DFT results

silver gallium telluride AgGaTe2 [I-42d] by r2SCANh → computed direct band gap 1.29 eV, computed band-gap energy (incl. SOC) 1.09 eV, density ρ 5.88 g/cc, ΔE vs. competing phases -48 meV/atom [experiment: band gap 1.32 eV (chalcopyrite, 300 K), band gap 1.32 eV, density 6.05 g/cm³ (chalcopyrite, X-ray)]
HfZrSeS5 [Pm] by HSE06 → computed direct band gap 1.91 eV, computed band-gap energy (incl. SOC) 1.80 eV
Mg3Al2Si3O12 [Ia-3d] by HSE06 → computed direct band gap 7.11 eV [experiment: band gap 8.7 eV (pyrope, 300 K, normal-incidence specular reflectance)]
rubidium tin arsenide RbSn3As3 [Pnma] by HSE06 → computed direct band gap 1.18 eV, computed band-gap energy (incl. SOC) 0.98 eV
Ag2PtF6 [R-3] by HSE06 → computed direct band gap 4.30 eV
cubic SrTiO3 by HSE06 → computed direct band gap 3.71 eV [experiment: smallest direct gap 3.75 eV (cubic perovskite)]
Co3Ga4(PO4)6 [P-1] by r2SCAN+U → computed direct band gap 3.70 eV
Cu2CdGeTeSe3 [Cm] by HSE06 → computed direct band gap 0.76 eV, computed band-gap energy (incl. SOC) 0.64 eV
X1-Tb2SiO5 by HSE06 (remark: 4f levels left out) → computed direct band gap 6.64 eV
Mg2GaPN4 [Pc] by HSE06 → computed direct band gap 5.23 eV
NiTiTeO6 [P-31c] by r2SCAN+U → computed direct band gap 3.08 eV, computed band-gap energy (incl. SOC) 2.81 eV
Ag2InGaO4 [P-3m1] by HSE06 → computed direct band gap 2.74 eV, computed band-gap energy (incl. SOC) 1.73 eV
CrSb3C8N8H20F24 [P1] by HSE06 → computed direct band gap 2.97 eV
PtAsP [P213] by HSE06 → computed direct band gap 1.79 eV
Ca(OH)Cl [P63mc] by HSE06 → computed direct band gap 6.98 eV
GdSbTe3 [R3m] by HSE06 → computed direct band gap 1.10 eV